Computed values

compound & space group & system & measured & method & calculated minimum direct band gap [eV] \\
\hline
ZrO$_2$ & Pca2$_1$ & under +3% shear between [010] and [100] & unstrained ZrO2 (monoclinic, P21/c): smallest direct gap 5.3 eV (electron energy loss spectroscopy) & mBEEF & 4.596 \\